Computed values

| Formula | Space group | Case | measured | Theory | Remark | Result |
|---|---|---|---|---|---|---|
| orthorhombic perovskite potassium niobium oxide | - | biaxially strained by +2% in the (100) plane | - | DFT-PBEsol | - | E_strained − E_unstrained 5.620 meV atom⁻¹; mean biaxial stress (tension positive) 3.412 GPa |
| Al5As2Sb3 | R3m | on the lattice of Ga5As2Sb3 | - | DFT-PBE | - | calculated E_gap 0.47 eV |
| elpasolite CrKRb2F6 | - | - | - | DFT-r2SCAN | - | magnetic moment 0.30 μB per atom |
| Sr2TiPbO6 | P4/mmm | - | - | DFT (LDA) | doubtful: it includes the strain energy of another functional's geometry | formation energy per atom -2.71 eV/atom |
| cubic perovskite potassium trifluorochromate(II) | - | at p = 8 GPa | KCrF3 (I4/mcm) at ambient pressure: volume 14.69 Å³/atom (diffraction) | DFT-PBEsol | - | V/N 12.9 Å³/atom |
| YScAlN3 | P3m1 | - | - | DFT-PBEsol | doubtful: the gap is so narrow that the bands may be inverted | direction-averaged hole mass mh (harmonic mean) 0.427 m0 |
| tetragonal lead titanium oxide | - | uniaxially strained by +1% along [001] | unstrained PbTiO3 (P4mm): a = 3.896 Å (perovskite cell, c/a 1.063), density 7.78 g/cm³ (ceramic) | DFT-PBEsol | - | unit-cell parameter a 3.867 Å; unit-cell parameter c 4.248 Å; mass per unit volume 7.923 g/cc; average nearest-neighbor distance 1.994 Å; minimum distance from Pb to its nearest neighbors 2.491 Å; longest Pb–neighbour distance in the first coordination sphere 2.786 Å |
| SnLiSr | P63/mmc | biaxially strained by +0.5% in the (0001) plane | - | DFT-PBEsol | - | unit-cell parameter a 5.089 Å; unit-cell parameter c 14.77 Å; mass per unit volume 4.278 g/cc; average nearest-neighbor distance 3.101 Å; minimum distance from Li to its nearest neighbors 2.948 Å; longest Li–neighbour distance in the first coordination sphere 2.948 Å |
| ordered Ta0.75Nb0.25NO | Cm | - | - | HSE06@PBE | - | calculated E_gap 3.41 eV |
| selenium(IV) oxide (SeO2) | Pmc21 | biaxially strained by -1% in the (001) plane | - | PBE+D3(BJ) | - | direction-averaged hole mass mh (harmonic mean) 2.181 m0; E_strained − E_unstrained 0.799 meV atom⁻¹; mean biaxial stress (tension positive) -0.779 GPa |
| ordered Mg0.2Zn0.8O | R-3m | [0001], [11-20] shear strain component = +2.25% | - | DFT-PBE | - | average nearest-neighbor distance 2.137 Å; minimum distance from Zn to its nearest neighbors 2.144 Å; longest Zn–neighbour distance in the first coordination sphere 2.206 Å |
| rock-salt lead(II) telluride | Fm-3m | - | band gap 0.3 eV (approximate) | GW (G₀W₀@PBE) | - | calculated E_gap 0.90 eV |
| double perovskite dicesium sodium yttrium hexachloride | - | at p = 0.5 GPa | - | GLLB-SC | doubtful | direction-averaged hole mass mh (harmonic mean) 2.087 m0 |
| MgCdZnS3 | P3m1 | - | - | PET-OMAD-S+D3(BJ) (machine-learned potential) | - | V/N 21.5 Å³/atom |
| ReSnTe4 | P-6m2 | - | - | SCAN | doubtful: it includes the strain energy of another functional's geometry | formation energy per atom 0.20 eV/atom |
| NiTiZr2Si4 | Pm | - | - | MACE-MPA-0 (machine-learned potential) | - | V/N 15.4 Å³/atom |
| Co2Ru | Amm2 | - | - | DFT (LDA) | - | V/N 11.0 Å³/atom |
| Pb4MgSe3Te2 | R3m | - | - | DFT-PBE | - | direction-averaged hole mass mh (harmonic mean) 0.172 m0; shear modulus (VRH average) 22.41 GPa; E_Hill 57.65 GPa; Poisson's ratio from the Hill-averaged bulk and shear moduli 0.286; speed of sound (longitudinal, polycrystalline) 3.183 km s⁻¹ |
| ordered HfSnS3.5Te0.5 | Cm | at p = 2 GPa | - | DFT-r2SCAN | - | calculated E_gap 0.22 eV |
| SiGeN2O | Cc | uniaxially strained by +2% along [100] | - | HSE06@PBE | - | calculated minimum direct band gap 4.994 eV |
| Ga3PAs2 | I-4m2 | on the lattice of Al3PAs2 | - | LAK | - | direction-averaged hole mass mh (harmonic mean) 0.179 m0 |
| CuPbF6 | P-1 | +1.5% shear strain between [001] and [100] | - | HSEsol | - | magnetic moment 0.12 μB per atom |
| rutile vanadium(IV) oxide | - | - | - | DFT-PBE | - | density of electronic states g(E) within roughly 0.2 eV on either side of the Fermi level 0.514 states/eV per atom; spin polarization P close to the Fermi level 96.51 %; maximum site-projected spin moment 1.051 Bohr magnetons |
| MoZrN2 | P-3m1 | biaxially strained by +1.5% in the (0001) plane | - | DFT-PBE | - | E_strained − E_unstrained 7.563 meV atom⁻¹; mean biaxial stress (tension positive) 6.987 GPa |